First-principles data

GGA-PBEsol gives ringwoodite (Mg2SiO4) (uniaxial strain ε = +2% along [001]) a computed band-gap energy of 4.8 eV. Experimentally, unstrained Mg2SiO4 (forsterite, Pnma) has a band gap of 8.8 eV. r²SCAN gives hcp Ta [P63/mmc, No. 194] a volume of 19 Å³/atom. Experimentally, Ta (P-421m) has a volume of 18.44 Å³/atom (295 K, diffraction).